DFT results

1. trigonal NiPt2 [P-3m1]: SevenNet-l3i5 (machine-learned potential) cell volume per atom 14.2 Å³ per atom
2. orthorhombic BaO6SrTiZr [Pmmm]: PBE (remark: doubtful: the cell and its end members may not have kept one structure) mixing enthalpy with respect to P4/mmm Ba2ZrTiO6 and P4/mmm Sr2ZrTiO6 1.996 meV atom⁻¹
3. berndtite (S2Sn) [P-3m1], 2D slab, 3 layers: LDA IP 6.83 eV; vs observed: S2Sn (P-3m1): ionisation energy = 6.54 eV
4. GaSe, zinc dopant on a gallium site (ZnGa) in a sheet, 1 in 18: PBEsol (remark: doubtful) net spin magnetic moment per cell 0.500 μB, maximum spin magnetic moment on a single atom 0.048 μB
5. monoclinic As2Ga3Sb [Cm], neutral antisite antimony on the gallium sublattice (SbGa) (next to 2 As and 2 Sb), 30-atom cell: PBE+D3(BJ) net spin magnetic moment per cell 0.040 μB, maximum spin magnetic moment on a single atom 0.009 μB
6. Bi2V2O7Cl [P1], middle pair: r2SCAN+rVV10 net spin magnetic moment per cell 2 μB, maximum spin magnetic moment on a single atom 0.699 μB
7. 2H-WS2 [P63/mmc], sheet, 3 layers: r2SCAN+rVV10 IP 5.40 eV; vs observed: WS2 (R3m): ionisation energy = 5.74 eV (film, 1 layer)
8. Nb3VO8 [Immm]: SevenNet-0 (machine-learned potential) cell volume per atom 12.2 Å³ per atom
9. θ-TaN [P-6m2], (11-20) surface, 8.8 Å film: PBEsol workfunction 4.52 eV; vs observed: TaN (phase not stated): work function = 4.3 eV (film, approximate, gate metal)
10. CuAu-type BiLi, (110) face, 4.7 Å film: PBEsol workfunction 3.48 eV
11. Mg2SnPBr3 [P4/mmm]: MACE-MPA-0 (machine-learned potential) B_0 35 GPa
12. hexagonal Na3Sb [P6_3/mmc], (10-11) face, 8.3 Å film: revTPSS EA 2.23 eV; vs observed: Na3Sb (P63/mmc): electron affinity = 2.1 eV
13. tetragonal AlRu2Ta [P4/mmm], (110) face, 8.8 Å film: r²SCAN workfunction 4.72 eV
14. rhombohedral ordered CdS0.6Se0.4 [R3m], (11-20) face, 4.2 Å film: PBE calculated smallest valence-to-conduction band gap at the same k-point 2.120 eV
15. monoclinic Al6As3P2Sb [Cm], neutral antisite antimony on the phosphorus sublattice (SbP), 36-atom cell, from the pure elements: PBEsol defect formation enthalpy ΔH_f 1.20 eV
16. GeS2-II, (110) face, 9.8 Å film: PBE (remark: doubtful: it includes the strain energy of another functional's geometry) surface energy per unit area 0.48 J/m2
17. monoclinic SeTe [C2], (100) face, 11.1 Å film: PBE (remark: doubtful: it includes the strain energy of another functional's geometry) surface energy per unit area 0.43 J/m2
18. cubic H2La: r²SCAN (remark: doubtful: it includes the strain energy of another functional's geometry) enthalpy of formation -0.75 eV per atom; vs observed: formation enthalpy = -48.3 kcal/mol (298 K)
19. beta-NNb2: PBEsol length of lattice vector a 5.259 Å, unit cell dimension c 4.950 Å, calculated density 8.397 g/cm³, mean nearest-neighbor separation 2.145 Å, mean Nb–neighbor distance (3 nearest neighbors) 2.147 Å; vs observed: a = 5.267, c = 4.987 Å; NNb2 (hexagonal close-packed, P63/mmc): density = 8.08 g/cm³ (pycnometry)
20. C15 YIr2 [Fd-3m], Ag substituting for Ir, 1 in 16: LDA DOS within ~0.4 eV of E_F 0.695 states/eV per atom
21. orthorhombic MoW2 [Cmme], (110) face, 3.8 Å film: r²SCAN (remark: doubtful: it includes the strain energy of another functional's geometry) surface energy per unit area 3.46 J/m2
22. tetragonal Ge3Si2Sn [I-4m2], (100) face, 4.1 Å film, hydrogen-capped: PBE calculated smallest valence-to-conduction band gap at the same k-point 1.400 eV
23. tetragonal AuI [P4_2/ncm], 2D slab, 2 layers: LDA EA 3.53 eV
24. MgSnAs2 [R3m], (11-20) surface, 4.3 Å film: PBE calculated smallest valence-to-conduction band gap at the same k-point 1.305 eV